Calculated properties

Mo2SbS2 (P2_1/m, No. 11), uniaxial strain ε = -1% along [001] by DFT-PBE => unit-cell edge length a 6.610 Å, lattice parameter b 3.205 Å, cell length c 9.428 Å, crystal density 6.527 g/cm³, ⟨d_NN⟩ 2.466 Å, distance from molybdenum to the closest atom in its first coordination shell 2.360 Å; vs expt.: Mo2SbS2 (P21/m): a = 6.509, b = 3.182, c = 9.355 Å (powder X-ray diffraction, on the paper's own axes)
WS2 (tungsten(IV) sulfide), freestanding sheet, +0.75% in-plane biaxial strain by revPBE (remark: without LO-TO splitting) => ω_max(Γ) 415 cm⁻¹
Sc3Ga2AlN6 (Cm), at 8 GPa by r2SCAN+D3(BJ) => orientationally averaged effective hole mass (harmonic average) 0.605 m_e
WMo3S3Te5 (Pm), at 3 GPa by rev-vdW-DF2 => volume per atom 21.6 Å³/atom